| crystal | symmetry | case | expt. | functional | remark | result |
|---|---|---|---|---|---|---|
| K2CdSe2O6 | R-3m | -1% biaxial strain in the (0001) plane | - | DFT (PBEsol) | - | strain energy E_s 1.445 meV atom⁻¹; average of the two in-plane principal stresses (tension taken as positive) -1.365 GPa |
| zinc-blende CdS | F-43m, No. 216 | under 8 GPa pressure | CdS (F-43m) at ambient pressure: volume 24.81 Å³/atom (diffraction) | DFT (PBEsol) | - | atomic volume 22.4 Å³ per atom |
| CdCl2 | P-4m2 | - | CdCl2 (R-3m): refractive index 1.85 (at 589 nm, middle principal value) | PBE+D3(BJ) | - | lowest optical phonon frequency at Γ (imaginary shown as negative) 48.19 1/cm; ⟨ε_∞⟩ 3.195; static refractive index n(0) averaged over directions 1.788; extraordinary minus ordinary refractive index -0.065 |
| SnFe4Ti2C | P4/mmm, No. 123 | under 10 GPa pressure | - | SevenNet-l3i5 (machine-learned potential) | doubtful: it relaxed to a cell whose proportions differ from the given one's by over 8%; without LO-TO splitting | top zone-centre optical mode 322 1/cm |
| rock-salt NbC | - | - | zone-centre TO phonon 17 THz (zone-centre optical mode, TO and LO not distinguished) | optB88-vdW | without LO-TO splitting | top zone-centre optical mode 515 1/cm |
| ZnHgSeTe | R3m, No. 160 | - | - | SevenNet-l3i5+D3(BJ) (machine-learned potential) | - | atomic volume 28.7 Å³ per atom |
| cubic WO3 | - | +1.5% biaxial strain parallel to (001), zero out-of-plane strain | unstrained WO3 (γ, monoclinic I): band gap 2.6 eV (298 K) | HSE06@PBE | - | computed electronic band gap 2.09 eV |
| BePO3 | - | 2D sheet | - | DFT (PBEsol) | - | electron affinity χ 3.54 eV |
| Co11La2Sm | Immm, No. 71 | - | - | DFT (PBE) | - | formation energy from the elements 0.02 eV/atom |
| Al2PAs | C2, No. 5 | - | - | PET-MAD-S 1.6 (machine-learned potential) | - | bulk modulus 73 GPa |
| InBSb2 | P3m1, No. 156 | - | - | LAK | doubtful: it includes the strain energy of another functional's geometry | formation energy from the elements 0.40 eV/atom |
| GaZn6Sb | P-6m2, No. 187 | - | - | rev-vdW-DF2 | - | density of states within about 0.2 eV of the Fermi energy 0.372 states/eV per atom |